When FeOCl (P4/nmm) is calculated with r²SCAN+U+rVV10, the formation energy per atom is -1.3 eV atom⁻¹. In the lab, FeOCl (Pmmn) shows a formation enthalpy of -411 kJ/mol (powder, 298.15 K, HCl solution calorimetry).

We ran DFT (r2SCAN) on Hf6CoSi3 (Immm) and found that its formation energy per atom is -0.6 eV atom⁻¹.

When Ti2CdH2 (I4/mmm) is calculated with rev-vdW-DF2, the formation energy per atom is -0.3 eV atom⁻¹.

We ran DFT (r2SCAN) on KGeIO6 (P312) and found that its formation energy per atom is -1.2 eV atom⁻¹.